Volume: calculated and measured

C12H7Cl3 (P-1). Experiment gives 12.06 Å³/atom (90 K, diffraction). Calculations give 11.67 Å³/atom with r2SCAN+rVV10.

Sn2Ta2O7 (Fd-3m). In the lab it is 13.08 Å³/atom (diffraction). Calculations give 14.01 Å³/atom with DFT-PBE, 13.63 Å³/atom with PBE0, 13.6 Å³/atom with DFT-HSE06, 13.2 Å³/atom with DFT (LDA) and 13.65 Å³/atom with DFT-r2SCAN.

Cu2Se (F-43m). Experiment gives 16.60 Å³/atom (diffraction). Calculations give 16.41 Å³/atom with DFT-PBE, 15.83 Å³/atom with PET-MAD-S 1.6 (machine-learned potential) and 15.32 Å³/atom with DFT-PBEsol.

Mn3GaN (Pm-3m). Measurements give 11.85 Å³/atom (diffraction). Calculations give 10.08 Å³/atom with DFT (LDA), 10.74 Å³/atom with DFT-PBE, 14.52 Å³/atom with DFT-HSE06, 12.68 Å³/atom with DFT-r2SCAN and 10.34 Å³/atom with DFT-PBEsol.

YBi2Cu2O4Se2 (I4/mmm). Experiment gives 16.58 Å³/atom (diffraction). Calculations give 16.88 Å³/atom with DFT-r2SCAN and 16.56 Å³/atom with r2SCAN+rVV10.

tetragonal CdP2. Experiment gives 23.04 Å³/atom (diffraction). Calculations give 23.38 Å³/atom with PBE0, 23.84 Å³/atom with DFT-PBE, 23.37 Å³/atom with DFT-r2SCAN, 22.8 Å³/atom with DFT-PBEsol and 23.45 Å³/atom with DFT-HSE06.

Cs2Cr4O13 (P21/c). Experiment gives 18.00 Å³/atom (293 K, diffraction). Calculations give 18.06 Å³/atom with DFT-r2SCAN.

C5H11NO2 (P21/c). Measurements give 8.79 Å³/atom (100 K, diffraction). Calculations give 8.346 Å³/atom with r2SCAN+D3(BJ)-ATM, 8.222 Å³/atom with r2SCAN+D3(BJ), 8.571 Å³/atom with HSE06+D3(BJ), 8.1 Å³/atom with r2SCAN+rVV10 and 8.213 Å³/atom with rVV10.

C4O2N10 (P212121). Measurements give 12.29 Å³/atom (100 K, diffraction). Calculations give 11.9 Å³/atom with r2SCAN+rVV10.

AgTaP2O6(P2O7) (P212121). Measurements give 13.36 Å³/atom (diffraction). Calculations give 13.54 Å³/atom with DFT-r2SCAN.

C5H8ClNO3 (P212121). Experiment gives 10.59 Å³/atom (173 K, diffraction) and 10.65 Å³/atom (293 K, diffraction). Calculations give 9.81 Å³/atom with r2SCAN+rVV10.

C3H8N4O2S (P21/c). Measurements give 10.12 Å³/atom (100 K, diffraction). Calculations give 9.75 Å³/atom with r2SCAN+rVV10.

SiCl2 (C2/c). Experiment gives 30.35 Å³/atom (293 K, diffraction). Calculations give 28.95 Å³/atom with r2SCAN+rVV10.

cubic FeV2O4. Experiment gives 10.79 Å³/atom (diffraction). Calculations give 10.84 Å³/atom with PBE0, 10.17 Å³/atom with DFT-PBEsol, 10.54 Å³/atom with optB88-vdW, 9.6 Å³/atom with DFT (LDA) and 10.5 Å³/atom with DFT-r2SCAN.

C6H8N2NiO4S (Cmcm). In the lab it is 8.83 Å³/atom (293 K, diffraction). Calculations give 8.47 Å³/atom with r2SCAN+rVV10.

V5O9 (P-1). Measurements give 9.99 Å³/atom (diffraction) and 10.09 Å³/atom (diffraction). Calculations give 11.07 Å³/atom with r2SCANh and 10.7 Å³/atom with DFT-r2SCAN.